PBEsol run on Ga6PAs5 (#156) (remark: doubtful) finished: static ε_r = 17
LDA run on SrSe (#225), +2.4% shear strain between [001] and [110] finished: static ε_r = 11 [measured: unstrained SrSe (Fm-3m): static permittivity = 8.5]
PBEsol run on YScInN3 (#44) finished: static ε_r = 53
PBEsol run on LiCa3MgB3N6 (#166) finished: static ε_r = 16
PBEsol run on AlH3 (Pnnm) finished: static ε_r = 10
PBE+D3(BJ) run on ordered W0.5Mo0.5S2 (#187), at 1.5 GPa finished: static ε_r = 13
PBE run on rock-salt NaBr (Fm-3m), at 4 GPa finished: static ε_r = 5 [measured: NaBr (Fm-3m) at ambient pressure: static permittivity = 6 (single crystal, 293 K, at 1 MHz)]
PBEsol run on orthorhombic CaBr2, -1% uniaxial strain along [010] finished: static ε_r = 8
PBE run on Zn3Ga2O6 (#160) (remark: doubtful) finished: static ε_r = 13
PBEsol run on CuInS2 (P63/mmc) (remark: doubtful) finished: static ε_r = 11 [measured: CuInS2 (I-42d): static permittivity = 10.2 (4.2 K, exciton series in photoluminescence)]
PBE run on chalcopyrite MgSiAs2 (remark: doubtful) finished: static ε_r = 12
PBEsol run on K2PdCl4 (#123) finished: static ε_r = 5